Computed values

1. Ir2Ag5 [C2/m]: HISS average volume per atom 16.7 A^3/atom
2. Al3BSb4 [Pmm2]: r²SCAN average volume per atom 26.4 A^3/atom
3. α-V2O5, +1.5% uniaxial strain along [010]: HSE (remark: doubtful: it relaxed to a cell whose proportions differ from the given one's by over 8%) average volume per atom 13.7 A^3/atom [lab value: unstrained V2O5 (Pmmn): volume = 12.80 Å³/atom (292 K, diffraction)]
4. Cd5HgSe4Te2 [P3m1], +1.5% uniaxial strain along [11-20]: GGA-PBEsol average volume per atom 30.3 A^3/atom